DFT results

r²SCAN+rVV10 gives rhombohedral FePSe3 (space group R-3) (remark: doubtful: it relaxed to a cell whose proportions differ from the given one's by over 8%) a volume per atom of 20 Å3/atom. As measured, FePSe3 (R3) has a volume of 22.43 Å³/atom (diffraction).
GGA-PBEsol predicts that HfZr2Ti5N4 (space group Amm2) has a volume per atom of 13 Å3/atom.
rev-vdW-DF2 predicts that Mo3ReS5Te2Se (space group Pm) has a volume per atom of 20 Å3/atom.
GGA-PBE gives B2 nickel monoaluminide a volume per atom of 12 Å3/atom. Experiment gives it a volume of 11.96 Å³/atom (diffraction).